Calculated properties

compound	symmetry	system	theory	remark	result	experimental value
Rb2SeBr3Cl3	R-3m	-	r2SCAN+D3(BJ)	doubtful	mean electron mass 0.46 electron masses	-
CoSb3	Im-3	neutral Sb-on-Co antisite, 32-atom cell	DFT-r2SCAN	-	mean outward shift of the defect site's first shell of neighbours 0.310 Å; largest shift of a host atom 0.332 Å	-
GeSiO4	Cmmm	-	B3LYP	-	computed widest gap near the Fermi level 4.875 eV; computed gap between filled and empty levels 4.875 eV	-
Pb4S3Se	No. 166	-	DFT-HSE06	-	computed smallest direct gap 0.967 eV	-
AlN (aluminium nitride)	No. 166	V_Al (q = 0), N-rich chemical potentials, 32 atoms per supercell, biaxial ε∥ = +0.8% in (111)	vdW-DF	-	defect formation energy 4.27 eV	-
RuCuAl4	No. 97	Ga_Al, substituted fraction x = 1/16	DFT-PBEsol	-	lattice constant a 5.946 Å; lattice constant c 5.117 Å; mean distance from the doped site to its 15 nearest neighbours 2.968 Å; change in volume per atom 0.052 %	-
(1 1 0)-oriented anatase titania surface	-	t_film = 6.7 Å	LDA+U	-	ionization potential 6.65 eV	TiO2 (anatase, I41/amd): ionisation energy = 7.3 eV (valence band maximum relative to vacuum)
(11-20)-oriented Si2CGe surface	No. 156	t_film = 5.2 Å	DFT-PBEsol	-	density of states within about 0.2 eV of the Fermi level 0.265 states/eV per atom	-
(1 1 1)-oriented fcc nickel surface	-	t_film = 8.1 Å	WC	-	work function 5.23 eV	work function = 5.42 eV (single crystal, (111) face, photoemission)
RbAuI3	No. 12	-	MACE-MPA-0 (machine-learned potential)	-	volume 44.2 Å³ per atom	volume = 40.85 Å³/atom (295 K, diffraction)
In4AlP5	No. 82	Ge_P (next to 4 In), substituted fraction x = 1/15	PET-MAD-S 1.6 (machine-learned potential)	-	substitution energy 1.52 eV	-
AlSb (aluminium antimonide)	No. 216	-	MACE-MPA-0 (machine-learned potential)	-	shear modulus (Hill average) 25.00 GPa; Young's modulus (Hill average) 64.92 GPa; elastic constant C11 76.27 GPa; elastic constant C12 42.36 GPa; elastic constant C44 32.43 GPa; Poisson's ratio (Hill average) 0.298	shear modulus = 33 GPa (polycrystal, 298 K), Young's modulus = 83 GPa (polycrystal, 298 K), C11 = 89.4 GPa (cubic ZnS structure), C12 = 44.27 GPa (single crystal, 300 K), C44 = 41.6 GPa (300 K), Poisson's ratio = 0.268 (isotropic average of measured elastic constants)